formula; symmetry; system; functional; remark; result; experiment
tetragonal SSeZn₂; P-4m2; (100) biaxial strain, ε = +3%; PET-MAD-S 1.6 (machine-learned potential); -; V/N 22.0 A^3/atom; -
hexagonal BiCo₄Ga; P-6m2; -; SevenNet-0 (machine-learned potential); -; lowest zone-center optical phonon frequency (negative if imaginary) -80.73 cm⁻¹; -
rhombohedral Ga₂SeTe; R3m; (0001) biaxial strain, ε = -0.5%; HSE06@PBE; doubtful: the step to a band edge, which was taken from another method's bands, may not hold here; calculated E_gap 0.76 eV; GaTe0.5Se0.5 (alloy, monoclinic, C2/m): band gap = 1.8 eV (nanostructure, photoluminescence)
orthorhombic CoIrRuTa; Pmmm; -; PET-OMat-S (machine-learned potential); without LO-TO splitting; maximum zone-center phonon frequency (no LO-TO splitting) 205 cm⁻¹; -
YInGa2O6; P-3m1; on the lattice of ScInGa2O6; HSEsol; -; calculated E_gap 3.97 eV; -
β-silver telluride; P2₁/c; (001) biaxial strain, ε = -1.5%; r²SCAN; -; "maximum first-shell Te–neighbour separation r_max 3.144 Å; out-of-plane strain normal to (001) 1.609 %"; -
trigonal MgO₄Zn₃; P3m1; +2% strain applied along the [0001] axis; GGA-PBE; -; m_h* (harmonic average over directions) 0.659 m0; -
spinel MgRh2O4; Fd-3m; -; MACE-MPA-0 (machine-learned potential); -; V/N 11.6 A^3/atom; volume = 11.08 Å³/atom (diffraction)
hexagonal lithium antimonide; -; -; GW (G0W0 from PBE); -; calculated direct gap E_g,dir 2.523 eV; Li3Sb (Fm-3m): smallest direct gap = 3.1 eV (film, optical)
monoclinic Hf₂O₁₀Zr₃; C2/m; -; MACE-MPA-0 (machine-learned potential); -; bulk modulus B_0 237 GPa; -
zinc blende aluminum phosphide; F-43m; -; GGA-PBE; -; formation energy from the elements -0.64 eV/atom; formation enthalpy = -39.8 kcal/mol (298 K)
orthorhombic Bi₂NbTa; Imm2; -; PW91; -; bulk modulus B_0 113 GPa; -
low quartz (silica); -; (0001) biaxial strain, ε = -1%; GGA-PBE; doubtful; m_h* (harmonic average over directions) 3.323 m0; -
Mg2Ti3O8; P63mc; +1.5% uniaxial strain along [0001]; GGA-PBEsol; -; "strain-induced change in total energy 1.038 meV per atom; uniaxial stress σ (positive in tension) 2.120 GPa"; -
Sc2S3; C2/m; +1% uniaxial strain along [010], other dimensions held; SevenNet-0+D3(BJ) (machine-learned potential); -; "strain-induced change in total energy 0.732 meV per atom; uniaxial stress σ (positive in tension) 1.138 GPa"; -
rhombohedral Li₂NbO₆Sb; R-3; -; PET-MAD-S 1.6 (machine-learned potential); -; V/N 10.5 A^3/atom; -
Cu; P4132; -; PET-MAD-S 1.6 (machine-learned potential); -; V/N 11.7 A^3/atom; Cu (Fm-3m): volume = 11.60 Å³/atom (diffraction)
tetragonal Al₅Cu; P4/mmm; -; DFT-LDA; -; calculated E_gap 0.00 eV; -
trigonal In₂LaO₆Y; P3m1; pressure: 9 GPa; r²SCAN; -; m_e* 0.36 m0; -
orthorhombic SSe₃TeZn₅; Imm2; (001) biaxial strain, ε = -1.5%; DFT-LDA; doubtful; m_h* (harmonic average over directions) 0.465 m0; -
rhombohedral As₂CoMnV₂; R3m; (11-20) biaxial strain, ε = -1.5%; PBE+U; -; "strain-induced change in total energy 6.483 meV per atom; direction-averaged in-plane stress σ_ip (positive for tension) -4.979 GPa"; -
trigonal Al₄GaIn₇N₁₂; P3m1; -; revPBE; doubtful: it includes the strain energy of another functional's geometry; formation energy from the elements -0.17 eV/atom; -
hexagonal BaCl₆Sr₂; P-6; -; HSE06@PBE; -; calculated E_gap 5.90 eV; -
Zr3NbC4; R-3m; +2% biaxial strain in the (0001) plane; SevenNet-0 (machine-learned potential); -; V/N 13.0 A^3/atom; -
trigonal AsGaIn₂Sb₂; P3m1; +2% strain applied along the [1-100] axis; GGA-PBE; -; lowest zone-center optical phonon frequency (negative if imaginary) 33.00 cm⁻¹; -
monoclinic Hf₅S₆Se₄; Cm; (001) biaxial strain, ε = -2%; HSE06@PBE; -; calculated E_gap 1.03 eV; unstrained HfS1.2Se0.8 (alloy, CdI2-type layered hexagonal, P-3m1): band gap = 1.66 eV (300 K, optical absorption)
MgZnO2; R-3m; -3% uniaxial strain along [0001]; GGA-PBEsol; without LO-TO splitting; maximum zone-center phonon frequency (no LO-TO splitting) 545 cm⁻¹; -
beta-bismuth monoiodide; C2/m; -; DFT-LDA; -; V/N 38.0 A^3/atom; volume = 39.78 Å³/atom (diffraction)
tetragonal C₂SiSn; P-4m2; (100) biaxial strain, ε = -1%; HSE06@PBE; -; calculated E_gap 1.85 eV; -
hexagonal LiNRu; P6₃mc; (0001) biaxial strain, ε = +0.8%; PBE0; -; calculated direct gap E_g,dir 2.061 eV; -
orthorhombic F₅FeKPd; Imma; -; PBE+U; -; "a 6.358 Å; unit-cell edge length b 7.442 Å; c-axis lattice parameter 10.84 Å"; -
orthorhombic NbSi₂Ti; Cmmm; -; PET-OMAD-S (machine-learned potential); -; lowest zone-center optical phonon frequency (negative if imaginary) 21.97 cm⁻¹; -